Simulation summary

Within MACE-MPA-0 (machine-learned potential), SrSnHfZrO6 (R3m) is found to have an E_f of -3.0 eV/atom.

Within GGA-PBEsol, NbMo (Cmmm) (remark: without LO-TO splitting) is found to have a highest Γ-point phonon frequency of 253 cm-1.

Co2NiSi6 (P-3m1) (-1% biaxial strain in the (0001) plane) was studied in GGA-PBEsol, where its average DOS within approximately ±0.2 eV of the Fermi level equals 0.214 states/eV per atom, its strain energy Es equals 3.177 meV/atom and its average in-plane stress (σxx + σyy)/2 (tensile > 0) equals -4.188 GPa.

Within LDA, Hf2TiVN4 (P4mm) (remark: doubtful: it includes the strain energy of another functional's geometry) is found to have an E_f of -1.9 eV/atom.

Ge3Hf3N8 (P-6) ((0001) biaxial strain, ε = -2%) was studied in r²SCAN, where its cell length a equals 8.341 Å, its cell length c equals 3.295 Å, its volumetric mass density equals 7.238 g/cm3, its avg. NN distance rNN equals 1.889 Å, its d_min(Ge–first shell) equals 1.823 Å and its longest Ge–neighbour distance in the first coordination sphere equals 1.909 Å.

Within LDA, ScBi2SbS6 (R3m) is found to have an E_f of -0.8 eV/atom.

TiNbGe4 (F222) was studied in GGA-PBE, where its average DOS within approximately ±0.2 eV of the Fermi level equals 0.363 states/eV per atom.

Sr2RuNbO6 (P4/mmm) was studied in GGA-PBE, where its volumetric mass density equals 5.957 g/cm3, its avg. NN distance rNN equals 2.137 Å, its cell length a equals 4.031 Å, its cell length c equals 7.982 Å and its average nearest-neighbor distance at the 6-coordinate Nb site equals 1.995 Å.

PdNi2 (P-3m1) was studied in PET-OMat-S (machine-learned potential) (remark: without LO-TO splitting), where its highest Γ-point phonon frequency equals 265 cm-1.

CdPbSbCl (P3m1) was studied in rev-vdW-DF2, where its cell volume per atom equals 31 A^3/atom.

Within PET-OMAD-S (machine-learned potential), anatase-type ZrO2 (I41/amd) is found to have a cell volume per atom of 14 A^3/atom. Experimentally, ZrO2 (P21/c) has a volume of 11.70 Å³/atom (diffraction).

Within MACE-MPA-0 (machine-learned potential), NiCoB2 (P21/m) is found to have a bulk modulus K of 254 GPa.

Ba3Co2Ge4O14 (C2) was studied in PBE+U, where its cell length a equals 15.16 Å, its cell length b equals 8.387 Å, its cell length c equals 5.331 Å and its lattice parameter β (conventional cell) equals 92.20 °.

HfVO4 (Cmmm) was studied in PET-OMat-S (machine-learned potential), where its cell volume per atom equals 12 A^3/atom.

Within SevenNet-l3i5 (machine-learned potential), Bi2PbSnO6 (P4/mmm) is found to have a cell volume per atom of 15 A^3/atom.

Within LDA, matlockite-type BiOCl is found to have a computed band-gap energy of 2.5 eV. Measurements on it find a band gap of 3.29 eV (powder, optical absorption edge).

A sheet of MoWS2Te2 was studied in r2SCAN+rVV10 (remark: doubtful), where its ionization energy equals 5.9 eV.

Sr3HfMn2O9 (P4mm) was studied in r²SCAN, where its cell volume per atom equals 12 A^3/atom.

Within r²SCAN, HfMo2C2Si (P3m1) is found to have an average DOS within approximately ±0.2 eV of the Fermi level of 0.742 states/eV per atom.

Al3PAsSb (P3m1) (uniaxially strained by -1% along [11-20]) was studied in PET-OMAD-S+D3(BJ) (machine-learned potential), where its cell volume per atom equals 23 A^3/atom.

CsI (Fm-3m) was studied in PBE0@PBE, where its computed band-gap energy equals 5.7 eV. Experimentally, CsI (Pm-3m) has an optical gap of 5.88 eV (9 K, three-photon spectroscopy).

ordered GaP0.25As0.75 (P3m1) was studied in PBE+D4, where its computed Eg^dir equals 0.580 eV. Experiment gives GaP0.25As0.75 (alloy, F-43m) a band gap of 1.72 eV (film, photoluminescence).

Cu2FeTiSe4 (I-42m) was studied in r²SCAN, where its volumetric mass density equals 5.173 g/cm3, its avg. NN distance rNN equals 2.418 Å, its cell length a equals 5.645 Å and its average nearest-neighbor distance at the 4-coordinate Ti site equals 2.423 Å.

Cr4V2O13 (Fmmm) was studied in PBE+U, where its largest on-site spin moment equals 2.430 μ_B.